Na4FeO3 (Cc): theory against experiment

### Formation energy
| source | value | notes |
|---|---|---|
| r2SCAN+U | -1.522 eV/atom | calculated |
| PBE+U | -1.551 eV/atom | calculated |
| r²SCAN | -1.422 eV/atom | calculated |
| expt. | -1206 kJ/mol, or -1.563 eV/atom | formation enthalpy, 298 K, acid solution calorimetry |
| expt. | -1206 kJ/mol, or -1.562 eV/atom | formation enthalpy, 298 K, acid solution calorimetry |

### Volume
| source | value | notes |
|---|---|---|
| r²SCAN | 14.65 Å³/atom | calculated |
| PBEsol | 14.82 Å³/atom | calculated |
| PET-OMat-S (machine-learned potential) | 15.47 Å³/atom | calculated |
| PBE+U | 15.47 Å³/atom | calculated |
| r2SCAN+U | 14.73 Å³/atom | calculated |
| expt. | 14.99 Å³/atom | diffraction |

### Density
| source | value | notes |
|---|---|---|
| r²SCAN | 2.75 g/cm³ | calculated |
| r2SCAN+U | 2.76 g/cm³ | calculated |
| expt. | 2.75 g/cm³ | single crystal |